Computed values

compound & symmetry & system & theory & result & expt. \\
\hline
Ca$_2$Ge$_3$H$_2$Zn & No. 6 & Rb substituting for Ca (RbCa) (site 1 of 2), substitution level 1/8 & DFT (PBE) & lattice constant a 4.986 Å; lattice constant b 4.090 Å; lattice constant c 7.284 Å; mean distance from the doped site to its 3 nearest neighbours 2.661 Å; change in volume per atom 3.904 % & - \\
YLuCl6 & - & S substituting for Cl in a sheet, 1 in 24 & DFT (PBEsol) & lattice constant a 6.772 Å; height between the outermost atoms 3.227 Å; mean distance from the doped site to its 2 nearest neighbours 2.670 Å; change in area per atom -0.255 % & - \\
IrCu$_2$Al$_3$ intermetallic & No. 12 & Zn substituting for Al (ZnAl) (14-fold site), substitution level 1/12 & DFT (PBEsol) & lattice constant a 4.196 Å; lattice constant b 12.57 Å; lattice constant c 2.968 Å; mean distance from the doped site to its 14 nearest neighbours 2.743 Å; change in volume per atom -0.182 % & - \\
CsCl-type MnV & - & - & DFT (PBE) & lattice constant a 2.878 Å; density 7.376 g/cm³; mean distance to the nearest neighbour 2.492 Å; shortest distance between two atoms 2.492 Å & a = 2.904 Å (powder, X-ray Debye-Scherrer) \\
HfMoCN & P3m1 & - & DFT (PBEsol) & lattice constant a 2.970 Å; lattice constant c 5.734 Å; density 11.39 g/cm³; mean distance to the nearest neighbour 2.198 Å; shortest distance between two atoms 2.158 Å & - \\
GeSi2O6 & C2 & - & DFT (PBE) & lattice constant a 8.802 Å; lattice constant b 4.999 Å; lattice constant c 5.586 Å; density 3.037 g/cm³; mean distance to the nearest neighbour 1.656 Å & - \\
PtIn$_2$Zn intermetallic & No. 123 & - & DFT (PBEsol) & lattice constant a 3.618 Å; lattice constant c 5.572 Å; density 11.15 g/cm³; mean distance to the nearest neighbour 2.766 Å; mean distance from In to its 10 nearest neighbours 2.888 Å & - \\
Ru$_5$Pt intermetallic & No. 59 & Ni substituting for Ru (NiRu) (next to 1 Pt and 11 Ru), 5% Ni doping & r2SCAN meta-GGA & lattice constant a 2.717 Å; lattice constant b 12.90 Å; lattice constant c 4.702 Å; mean distance from the doped site to its 12 nearest neighbours 2.676 Å; change in volume per atom -0.679 % & - \\
PbFCl & P63/mmc & O substituting for F, 12.5% O & DFT (PBE) & lattice constant a 4.253 Å; lattice constant c 8.396 Å; mean distance from the doped site to its 3 nearest neighbours 2.444 Å; change in volume per atom 1.016 % & - \\
B2 ZrRu & Pm-3m & - & DFT (PBE) & lattice constant a 3.270 Å & a = 3.25 Å (CsCl type) \\
HfTaSi2 & R-3m & - & DFT (PBEsol) & lattice constant a 3.663 Å; lattice constant c 18.11 Å & - \\
zinc-blende ClCu & No. 216 & S substituting for Cl (SCl), substitution level 1/16 & DFT (PBE) & lattice constant a 5.425 Å; mean distance from the doped site to its 4 nearest neighbours 2.171 Å; change in volume per atom -0.005 % & - \\
zirconium silicide ZrSi$_2$ & No. 15 & Hf substituting for Zr (HfZr), substitution level 1/10 & DFT (PBE) & lattice constant a 3.702 Å; lattice constant b 14.77 Å; lattice constant c 3.677 Å; mean distance from the doped site to its 10 nearest neighbours 2.807 Å; change in volume per atom -0.243 % & - \\
ordered Mo$_{0.5}$W$_{0.5}$Te$_2$ & No. 12 & - & rev-vdW-DF2 & lattice constant a 28.82 Å; lattice constant b 3.536 Å; lattice constant c 6.125 Å; density 8.606 g/cm³; mean distance to the nearest neighbour 2.733 Å; β of the conventional cell 102.3 ° & - \\
PdSe2 & Pa-3 & - & r2SCAN meta-GGA & lattice constant a 6.237 Å; density 7.236 g/cm³; mean distance to the nearest neighbour 2.466 Å; mean distance from Se to its 4 nearest neighbours 2.561 Å & PdSe2 (distorted pyrite-type orthorhombic, Pbca): density = 6.77 g/cm³ \\
COY$_2$ & No. 166 & F substituting for O (FO), substitution level 1/7 & DFT (PBEsol) & lattice constant a 3.500 Å; lattice constant c 16.95 Å; mean distance from the doped site to its 6 nearest neighbours 2.567 Å; change in volume per atom 0.666 % & - \\